## Ca7Al (space group Fm-3m)
PBE results
atomic volume: 37.4 A^3/atom

## calcium manganese oxide (CaMn$_{2}$O$_{4}$) (space group P2$_{1}$/m, monoclinic)
r²SCAN+U+rVV10 results
atomic volume: 10.7 A^3/atom
expt.: CaMn2O4 (Pbcm): volume = 10.64 Å³/atom (2 K, diffraction)